Simulation summary

crystal & symmetry & system & theory & result & experiment \\
\hline
Cr1 Ti7 & Cmmm, no. 65 & - & HSE06 & volume 16.5 A^3/atom & - \\
orthorhombic yttrium orthoaluminate & - & uniaxially strained by +2.4% along [100] & r2SCAN & volume 10.3 A^3/atom & unstrained YAlO3 (P63/mmc): volume 12.34 Å³/atom (diffraction) \\
ordered Ba$_{0.5}$Sr$_{0.5}$Si$_4$O$_9$ & P312, no. 149 & - & RS-DDH & calculated energy band gap 8.06 eV & - \\
Ga1 Ta2 & P6$_3$/mmc, no. 194 & - & PET-OMat-S (machine-learned potential) & elastic stiffness coefficient c$_{44}$ 30.13 GPa; Poisson's ratio (Voigt–Reuss–Hill average) 0.357; aggregate compressional wave velocity V$_P$ 4.148 km/s; isotropic aggregate V$_S$ 1.956 km/s; θ$_D$ from the mean sound velocity 254.5 K & - \\
Bi1 Cd1 P1 Si1 & I2$_1$2$_1$2$_1$, no. 24 & uniaxially strained by -1.2% along [010] & CAM-B3LYP & volume 26.6 A^3/atom & - \\
thallium hexafluorophosphate & R$\bar{3}$m, no. 166 & - & DD-r2SCANH & calculated energy band gap 9.71 eV & - \\
B1 zinc oxide & - & uniaxially strained by -1% along [111] & PET-OMat-S (machine-learned potential) & volume 10.2 A^3/atom & unstrained ZnO (P63mc): volume 11.90 Å³/atom (293 K, diffraction) \\
Au1 C1 N1 O1 & R$\bar{3}$, no. 148 & P = 4 GPa & HSE06 & calculated energy band gap 2.87 eV & - \\